CsMgCl3 (P63/mmc): calculated and measured properties

Lattice constant a. Calculations give 7.189 Å with PBEsol and 7.288 Å with r²SCAN. Measurements give 7.269 Å (hexagonal, CsNiCl3 type, single crystal, X-ray diffraction) and 7.26 Å (single crystal, single-crystal X-ray diffraction).